{"compound": "CoNi₂Cu (11-20)", "space_group": "R-3m, No. 166", "system": "3.7 Å thick layer", "method": "DFT (LDA)", "remark": "doubtful", "work function φ [eV]": 4.8}
{"compound": "β-BiNbO₄", "system": "substitutional Gd impurity at the Nb site (site 2 of 2), 1-in-4 replacement", "method": "DFT-PBEsol", "computed widest DOS gap near the Fermi level EF [eV]": 1.248, "computed highest occupied to lowest unoccupied eigenvalue gap [eV]": 1.172, "measured": "undoped BiNbO4 (P-1): band gap = 3.36 eV (powder, diffuse reflectance)"}